First-principles data

Within QSGW, ZnInGeAs3 (Cm) is found to have a smallest direct gap from quasiparticle self-consistent GW of 0.47 eV. Within QSGW, FeSi-type OsSi (P213, #198) is found to have a smallest direct gap from quasiparticle self-consistent GW of 0.83 eV. Experiment gives it a band gap of 0.34 eV (direct). luzonite-type In0.25Ga0.75As was studied in QSGW, where its smallest direct gap from quasiparticle self-consistent GW equals 1.27 eV. Measurements on In0.25Ga0.75As (alloy, F-43m) find a band gap of 1.18 eV (film, strained on GaAs, optical measurement). Within QSGW, cubic Sr2AuSb (Fm-3m, #225) is found to have a smallest direct gap from quasiparticle self-consistent GW of 1.27 eV. rhombohedral BiAsTeSe2 (R3m, #160) was studied in QSGW, where its smallest direct gap from quasiparticle self-consistent GW equals 0.57 eV. alpha-cristobalite GeO2 was studied in QSGW, where its smallest direct gap from quasiparticle self-consistent GW equals 8.45 eV. When GeO2 (rutile, P42/mnm) is measured, the band gap is 4.6 eV (single crystal, spectroscopic ellipsometry). Sn3O4 (P21/c) was studied in QSGW, where its smallest direct gap from quasiparticle self-consistent GW equals 3.83 eV. monoclinic LiVO3 (C2/c) was studied in QSGW, where its smallest direct gap from quasiparticle self-consistent GW equals 6.68 eV. When it is measured, the band gap is 3.1 eV (powder, 295 K, diffuse reflectance). chalcopyrite AgInS2 (I-42d) was studied in QSGW, where its smallest direct gap from quasiparticle self-consistent GW equals 2.05 eV. Measurements on it find a band gap of 1.87 eV (tetragonal chalcopyrite). Within QSGW, RbKCO3 (C2/c) is found to have a smallest direct gap from quasiparticle self-consistent GW of 9.00 eV. MgZn2Se3 (Cc) was studied in QSGW, where its smallest direct gap from quasiparticle self-consistent GW equals 3.87 eV. Within QSGW, monoclinic Ag2HgGeTeS3 (Cm, #8) is found to have a smallest direct gap from quasiparticle self-consistent GW of 1.26 eV.